First-principles data

ScZr$_2$CTe (space group Cmcm) by DFT (r2SCAN) => volume 18.8 Å³ per atom
Rh$_2$TlPb (space group Fm-3m) by DFT (r2SCAN) => volume 18.2 Å³ per atom
Y(CO3)F (space group P-6m2) by DFT (r2SCAN) => volume 14.9 Å³ per atom
K$_2$Li$_7$Au (space group Amm2) by DFT (r2SCAN) => volume 29.1 Å³ per atom
HBr (space group Cmc21) by hybrid DFT (HSE06) => volume 29.8 Å³ per atom [measured: HBr (Fm-3m): volume 23.89 Å³/atom (diffraction)]
LiSrBiTe (space group I4/mmm) by DFT (PBE) => volume 30.2 Å³ per atom
Na3Nb2O2(PO4)3 (space group Cc) by DFT (r2SCAN) => volume 12.9 Å³ per atom
potassium oxide (space group P-62m) by DFT (r2SCAN) => volume 19.5 Å³ per atom [measured: K2O (Fm-3m): volume 22.22 Å³/atom (diffraction)]